Computed values

[GGA-PBE] InB2P3 [R3], +1% biaxial strain in the (11-20) plane: cell length a = 6.146 Å, lattice parameter c = 18.21 Å, mass per unit volume = 3.865 g/cm³, average nearest-neighbour interatomic distance = 2.079 Å, min. P–1NN distance = 1.919 Å, longest P bond length in the first coordination shell = 2.537 Å
[r2SCAN meta-GGA] BaSrTi2O6 [P4/mmm], +1.5% uniaxial strain along [001]: computed band gap = 2.1 eV; vs lab value: BaSrTi2O6 (alloy, Pm-3m): band gap = 3.46 eV (film, optical absorption edge)
[MACE-MPA-0 (machine-learned potential)] CuAl [P6_3/mmc, No. 194], on the lattice of SnCu (remark: without LO-TO splitting): highest Γ-point phonon frequency = 199 cm⁻¹
[HSE06@PBE] ZnSnO2 [P4mm]: computed direct band gap = 2.635 eV
[HSE06@PBE] ordered Hf0.5Zr0.5Ge0.5Si0.5O4 [I-4, No. 82], +1.6% biaxial strain in the (001) plane, other dimensions held: computed band gap = 5.9 eV
[GGA-PBEsol] Ni2CoFe [R-3m, No. 166], -1.5% biaxial strain in the (0001) plane: lattice strain perpendicular to the (0001) planes = 0.753 %
[rVV10] SnPbO2 [Cmc2_1, No. 36]: reciprocal of the direction-averaged inverse hole effective mass = 1.582 m₀
[MACE-MPA-0 (machine-learned potential)] ScPbO3 [Pm-3m, No. 221]: polycrystalline shear modulus in the Voigt-Reuss-Hill approximation = 43.94 GPa, E_Hill = 117.9 GPa, maximum zone-centre phonon frequency ω_max of the modelled cell = 716.1 cm⁻¹, Voigt-Reuss-Hill Poisson ratio ν_VRH = 0.342, aggregate compressional wave velocity V_P = 5.094 km s⁻¹, isotropic aggregate V_S = 2.498 km s⁻¹
[GGA-PBE] Co6SrB4 [P6/mmm, No. 191]: cell length a = 5.386 Å, lattice parameter c = 5.114 Å
[GGA-PBE] Pd [Fm-3m, No. 225]: second-order elastic constant C44 = 65.18 GPa; vs lab value: C44 = 72 GPa (cubic, single crystal, 298 K, adiabatic)
[r2SCAN meta-GGA] ordered InGa0.5Al0.5O3 [P-6m2, No. 187], -0.75% biaxial strain in the (0001) plane: computed band gap = 2.6 eV
[PET-OMat-S (machine-learned potential)] SnCdZn2O4 [P3m1] (remark: without LO-TO splitting): highest Γ-point phonon frequency = 498 cm⁻¹
[PET-MAD-S 1.6 (machine-learned potential)] rock salt KI, at 4 GPa: cell volume per atom = 36 Å3/atom; vs lab value: KI (Fm-3m) at ambient pressure: volume = 44.09 Å³/atom (diffraction)
[SCAN] ordered In0.5Ga0.5As0.5Sb0.5 [Pmm2, No. 25], +1.5% biaxial strain in the (010) plane, other dimensions held: computed band gap = 0.0 eV
[HSE06 hybrid DFT] ordered Sr0.5Ca0.5SnO3 [Fm-3m, No. 225]: computed direct band gap = 3.392 eV
[GGA-PBEsol] MnP2GeS6, sheet, on the lattice of MnP2GeSe6: largest local magnetic moment (spin contribution) = 4.157 Bohr magnetons
[rigid-ion Morse (force field)] Ti3SrBa2O9 [Amm2, No. 38], +1.2% biaxial strain in the (001) plane (remark: doubtful): ΔE vs. the undeformed cell = 3.807 meV per atom, mean in-plane stress σ_∥ (positive = tensile) = 3.976 GPa
[GGA-PBEsol] Al3P2As [P3m1]: cell length a = 3.917 Å, lattice parameter c = 9.595 Å, mass per unit volume = 2.836 g/cm³, average nearest-neighbour interatomic distance = 2.382 Å, min. P–1NN distance = 2.369 Å, longest P bond length in the first coordination shell = 2.387 Å
[GGA-PBEsol] Ni2ZrCoSi4 [Pm, No. 6]: E_f = -0.6 eV atom⁻¹
[r²SCAN+rVV10] half-Heusler CoTiSb: cell volume per atom = 17 Å3/atom
[DFT-LDA] Bi2ScIn3N6 [C2] (remark: doubtful: it includes the strain energy of another functional's geometry): E_f = -0.1 eV atom⁻¹
[GGA-PBE] fcc Hf: cell volume per atom = 22 Å3/atom; vs lab value: Hf (P63/mmc): volume = 22.35 Å³/atom (diffraction)
[LAK] HgAsNI2 [Amm2, No. 38]: computed direct band gap = 1.625 eV
[GGA-PBEsol] cubic TiBaO3 [Pm-3m, No. 221], +1.5% biaxial strain in the (110) plane: cell volume per atom = 13 Å3/atom; vs lab value: unstrained TiBaO3 (Pm-3m): volume = 12.86 Å³/atom (diffraction)
[GGA-PBEsol] WTa2C3 [C2/m, No. 12], at 15 GPa: longest W bond length in the first coordination shell = 2.166 Å, relative volume change = -3.795 %
[r2SCAN meta-GGA] PdNiMn2 [P4/mmm, No. 123]: net magnetic moment μ = 0.0 μB/atom
[GGA-PBEsol] HfTaNb2C4 [Cmmm], at 4.5 GPa: near-Fermi-level density of states (DOS, window half-width ≈ 0.2 eV) = 0.326 states/eV per atom
[DFT-LDA] ZnCdPb2O4 [I4mm] (remark: doubtful: it includes the strain energy of another functional's geometry): E_f = -1.1 eV atom⁻¹
[WC] PtTiSi2 [P2_1/m, No. 11], +2.25% biaxial strain in the (001) plane: cell volume per atom = 16 Å3/atom
[GGA-PBE] InAg [P4/mmm, No. 123], +3.6% biaxial strain in the (001) plane, other dimensions held (remark: without LO-TO splitting): highest Γ-point phonon frequency = 105 cm⁻¹
[rSCAN] Au2Nb [P6/mmm, No. 191], at 3 GPa: cell volume per atom = 17 Å3/atom; vs lab value: Au2Nb (P6/mmm) at ambient pressure: volume = 16.89 Å³/atom (diffraction)
[GW (G0W0 from PBEsol)] rutile GeO2, -1% biaxial strain in the (001) plane: computed band gap = 3.8 eV; vs lab value: unstrained GeO2 (rutile, P42/mnm): band gap = 4.68 eV